## PdSeO3 (space group P21/m)
G0W0 with spin-orbit coupling results
theoretical E_gap: 2.7 eV
observed: PdSeO3 (P21/m): optical gap = 2.71 eV (nanostructure, 2 layers, UV-vis absorption)

## Zr5Al3N (space group P63/mcm), (21-30) surface
DFT (LDA) results
work function: 4.5 eV

## CdAlSbTe (space group R3m)
DFT (r2SCAN) results
V/N: 33 Å^3/atom

## orthorhombic La3BeSi3 (space group No. 44)
ab initio molecular dynamics (r2SCAN, at a learned potential's melting point) results
volume of the solid at the calculated melting point from ab initio molecular dynamics: 24.97 Å^3/atom

## TiNiGa (space group P-62m)
DFT (r2SCAN) results
remark: the magnetic order is undecided
site magnetic moment (max.): 0.09 μ_B
μ_0M_s: 0.04 T
spin polarization ratio at the Fermi energy (absolute value): 32 %
min(E_non-FM) − EFM: 0.0 meV per magnetic atom

## orthorhombic LiBaN (space group No. 62), (100) facet
DFT (r2SCAN) results
surface formation energy: 0.3 J/m²

## monoclinic Ag6Al5 (space group No. 8)
DFT (r2SCAN) results
net magnetic moment μ: 0.0 μ_B/atom

## monoclinic HfVO4 (space group No. 12)
DFT (r2SCAN) results
remark: the magnetic order is undecided
net magnetic moment μ: 0.0 μ_B/atom

## cubic PdInSb (space group No. 216)
r2SCAN+rVV10 results
theoretical E_gap: 0.0 eV

## Ti5NbO12 (space group C2/m)
DFT (r2SCAN) results
V/N: 11 Å^3/atom

## orthorhombic ErFe2Co3 (space group No. 65)
DFT (r2SCAN) results
remark: 4f levels left out
theoretical E_gap: 0.0 eV

## triclinic copper metavanadate (space group No. 2)
spin-polarised G₀W₀@HSE06 results
HSE06+G0W0 offset of the lowest empty d level above the conduction band minimum: 0.00 eV

## tetragonal Ir2HfIn (space group No. 139), (100) facet
DFT (r2SCAN) results
work function: 4.4 eV

## monoclinic Ba2Ti6O13 (space group No. 12)
DFT (r2SCAN) results
heat of formation: -3.4 eV atom⁻¹

## Mg2Cd3TeS4 (space group P1)
DFT (r2SCAN) results
theoretical E_gap: 2.2 eV

## CaY2O (space group R-3m)
DFT (r2SCAN) results
site magnetic moment (max.): 0.13 μ_B
μ_0M_s: 0.00 T
spin polarization ratio at the Fermi energy (absolute value): 0.00 %
min(E_non-FM) − EFM: -62 meV per magnetic atom

## quadruple perovskite YCu3Mn4O12
r2SCAN+U results
bulk modulus K: 222 GPa

## rhombohedral MnAl5 (space group No. 167), without spin polarization
DFT (r2SCAN) results
heat of formation: 0.0 eV atom⁻¹

## orthorhombic Sm2FeGe4 (space group No. 38), (100) facet
DFT (PBEsol) results
work function: 3.7 eV

## tetragonal TiMoN2 (space group No. 123)
DFT (r2SCAN) results
V/N: 10 Å^3/atom

## rhombohedral Sc3Co8Sn (space group No. 160), (10-14) facet
DFT (r2SCAN) results
surface formation energy: 2.0 J/m²

## trigonal NaLiZnTe2 (space group No. 156)
r2SCAN+rVV10 results
heat of formation: -0.9 eV atom⁻¹

## tetragonal lithium scandium tetrafluoride (space group No. 88)
DFT (r2SCAN) results
modulus of elasticity in shear: 34 GPa
modulus of elasticity: 91 GPa

## Cr3Si-type Mo3Sn
DFT (r2SCAN) results
bulk modulus K: 231 GPa

## Fe4AlSn (space group F-43m), double counting: fixed, bands: pbesol, kelvin: 600
PBEsol+DMFT at 600 K with a fixed double counting, paramagnetic results
Eg (DMFT, paramagnetic): 0.0 eV
DMFT quasiparticle mass enhancement m*/mb: 4.56
Sommerfeld coefficient γ per formula unit from DMFT: 170.3 mJ/(mol K²)
largest PM-state long-lived site magnetic moment along one axis calculated with DMFT: 1.73 μ_B
largest DMFT instantaneous on-site magnetic moment (z component): 2.32 μ_B

## TaFePd6 (space group P4/mmm)
DFT (r2SCAN) results
heat of formation: -0.3 eV atom⁻¹

## monoclinic TaV5C3 (space group No. 12)
DFT (r2SCAN) results
ρ_calc: 7.52 g/cc
E_hull (compound itself excluded from the hull): 109 meV per atom
cohesion energy: 6.50 eV atom⁻¹
density of states at the Fermi energy: 0.65 per eV per atom

## zinc-blende GaSb (space group F-43m)
r2SCAN+rVV10 results
ρ_calc: 5.59 g/cc
E_hull (compound itself excluded from the hull): -206 meV per atom
cohesion energy: 3.12 eV atom⁻¹
observed: density = 5.61 g/cm³ (cubic), cohesive energy = 2.96 eV per atom (heats of formation)

## popovite (Cu5O2(AsO4)2)
r2SCAN+U results
V/N: 12 Å^3/atom

## tetragonal yttrium disilicide, (112) facet
DFT (r2SCAN) results
work function: 4.0 eV
observed: YSi2 (phase not stated): work function = 3 eV

## orthorhombic CuAsS (space group No. 60)
DFT (r2SCAN) results
modulus of elasticity in shear: 34 GPa
modulus of elasticity: 89.5 GPa

## hexagonal TiFeGe (space group No. 189)
PBEsol+DMFT at 600 K with a fixed double counting results
magnetic-ion contribution to the states at the poorer edge of the DMFT gap (0 if there is no gap or a wide band sets it): 0.00 %
DMFT average long-lived local moment per Fe atom: 0.99 μ_B